Computed values

| Crystal | Symmetry | lab value | Functional | Result |
|---|---|---|---|---|
| w-BN | P6_3mc | BN (hexagonal layered, P63/mmc): smallest direct gap 6.36 eV (film, 300 K, photocurrent excitation spectroscopy) | HSE06 hybrid DFT | calculated direct band gap 9.95 eV |
| trigonal Rb2LiMoCl6 | P-3m1 | - | r2SCAN+U+rVV10 | calculated direct band gap 3.85 eV |
| trigonal TlBiTe2 | P-3m1 | - | HSE06 hybrid DFT | calculated direct band gap 0.54 eV |
| orthorhombic RbH2SBr | Pmma | - | HSE06 hybrid DFT | calculated direct band gap 5.33 eV |
| monoclinic Li2Co5O8 | C2/m | - | r2SCAN+U | calculated direct band gap 2.69 eV |
| trigonal Mn2TeO6 | P312 | - | r2SCAN meta-GGA | calculated direct band gap 1.37 eV |
| hexagonal K3SeS2 | P-62m | - | HSE06 hybrid DFT | calculated direct band gap 2.42 eV |
| HgF2 | Pmm2 | - | HSE06 hybrid DFT | calculated direct band gap 1.92 eV |
| orthorhombic LuOI | Pmmn | - | HSE06 hybrid DFT | calculated direct band gap 4.76 eV |
| triclinic Fe2O3 | P-1 | Fe2O3 (corundum, R-3c): smallest direct gap 2.58 eV (photoelectrochemical spectral response) | r2SCAN meta-GGA | calculated direct band gap 0.89 eV |
| perovskite FeTiO3 | - | FeTiO3 (ilmenite, R-3): density 4.786 g/cm³ (298 K, X-ray cell volume) | r2SCANh | calculated direct band gap 0.99 eV; density ρ 5.11 g/cm³ |
| rhombohedral CsY(CN2)2 | R-3m | - | HSE06 hybrid DFT | calculated direct band gap 4.32 eV |
| orthorhombic HgO | Cmcm | - | HSE06 hybrid DFT | calculated direct band gap 3.07 eV |
| orthorhombic LiCN | Pmmn | LiCN (orthorhombic, Pnma): density 1.0755 g/cm³ | HSE06 hybrid DFT | calculated direct band gap 6.56 eV; density ρ 1.51 g/cm³ |
| tetragonal Tl2HgSnTe4 | I-42m | - | HSEsol | calculated direct band gap 0.72 eV; density ρ 8.10 g/cm³; decomposition energy ΔE_d (compound minus competing phases) -22 meV per atom |
| orthorhombic SrYCuS3 | Cmcm | - | HSE06 hybrid DFT | calculated direct band gap 2.52 eV; density ρ 4.26 g/cm³; decomposition energy ΔE_d (compound minus competing phases) -49 meV per atom |
| cubic Cs2NaMoF6 | Fm-3m | - | HSE06 hybrid DFT | calculated direct band gap 4.58 eV |
| hexagonal Ba3(BO3)P | P6_3/mmc | - | DFT (PBE) | calculated direct band gap 1.79 eV |
| tetragonal SrTiO3 | I4/mcm | band gap 3.26 eV (perovskite, single crystal, 3 K, optical absorption); SrTiO3 (isometric, Pm-3m): density 5.13 g/cm³ (single crystal) | HSE06 hybrid DFT | calculated direct band gap 3.41 eV; density ρ 5.16 g/cm³; decomposition energy ΔE_d (compound minus competing phases) -35 meV per atom |
| orthorhombic CsZnScTe3 | Cmcm | - | HSE06 hybrid DFT | calculated direct band gap 1.78 eV |
| O3-NaRhO2 | - | band gap 1.8 eV (298 K, UV-vis diffuse reflectance) | HSE06 hybrid DFT | calculated direct band gap 3.37 eV |
| rhombohedral Ag5F3 | R32 | - | HSE06 hybrid DFT | calculated direct band gap 2.75 eV; density ρ 6.33 g/cm³; decomposition energy ΔE_d (compound minus competing phases) 55 meV per atom |
| rhombohedral AlSbTe | R3 | - | r2SCANh | calculated direct band gap 2.67 eV; density ρ 4.25 g/cm³ |
| tetragonal LaTaO4 | I4_1/amd | - | HSE06 hybrid DFT | calculated direct band gap 6.14 eV |